Simulation summary

PET-OMat-S (machine-learned potential) run on (1 1 0) orthorhombic Co₃La₂ surface (Cmce), 4.3 Å film finished: surface energy = 0.7 J m⁻²
r2SCAN meta-GGA run on TiTaSi4 (C2), Sc substituting for Ti, 1 in 5 finished: substitution energy E_sub = 0.0 eV
SevenNet-l3i5 (machine-learned potential) run on monoclinic NbTi₄N₅ (C2/m), O on the N site (next to 2 Nb and 4 Ti), 1 in 15 finished: substitution energy E_sub = -1.2 eV
DFT (PBEsol) run on rock-salt GeC (Fm-3m), (001) surface, 19.5 Å film finished: surface energy = 0.9 J m⁻²
DFT (PBEsol) run on wurtzite GaN (P63mc), (10-10) surface, 11.0 Å film finished: valence band maximum below the vacuum level = 5.7 eV [lab value: GaN (P63mc): ionisation energy = 7.5 eV (p-type; sum of electron affinity and band gap)]
DFT-LDA run on (112̄0) trigonal VTi₂CN₂ surface (P3m1), 5.9 Å film finished: work function φ = 4.0 eV
DFT (PBE) run on (0 0 1) monoclinic AgKSiO₃ surface (C2/c), 5.0 Å film finished: valence band maximum below the vacuum level = 4.3 eV
DFT (PBE) run on Ag5Pb2O6 (P-31m) finished: unit-cell edge length a = 6.056 Å, cell parameter along the c axis = 6.503 Å [lab value: a = 5.932, c = 6.41 Å (hexagonal layered, Kagome silver layers, powder, diffraction)]
DFT (PBE) run on (101̄0) hexagonal FeGe surface, 5.7 Å film finished: D(E) averaged from about 0.2 eV below to about 0.2 eV above EF = 0.638 states/eV per atom, spin polarisation near the Fermi level = -42.27 %, maximum atom-resolved spin moment = 2.182 μ_B
DFT (PBE) run on double perovskite WCoBa₂O₆, In on the Co site, 1 in 4 finished: net μ_spin per cell = 8 μ_B, maximum atom-resolved spin moment = 2.546 μ_B
rSCAN run on InCl (Cmcm), (001) surface, 9.0 Å film finished: valence band maximum below the vacuum level = 5.5 eV
PBE+D3(BJ) run on 3R-WS₂, freestanding sheet, 4 layers finished: cleaving energy = 0.6 J m⁻²
HSE06@PBE run on (1 1 0) monoclinic GaK₃P₂ surface (C2/c), 14.6 Å film finished: valence band maximum below the vacuum level = 3.9 eV
PET-MAD-S 1.6 (machine-learned potential) run on monoclinic ordered Ga₀.₅Al₀.₅Sb (Cm) finished: cell volume per atom = 29 Å³ per atom
r2SCAN+D3(BJ) run on (0 0 1) cubic Al surface (Fm3̄m), 4.0 Å film finished: D(E) averaged from about 0.2 eV below to about 0.2 eV above EF = 0.472 states/eV per atom
DFT-LDA run on Ge2SSe (P21/m), sheet, 1 layer finished: electron effective mass = 0.27 m_e